lambda-MnO$_{2}$ (without spin polarization) was studied in PBEsol, where its volume per atom equals 10.3 A^3/atom. In experiments on MnO2 (P42/mnm), the volume is 9.30 Å³/atom (diffraction).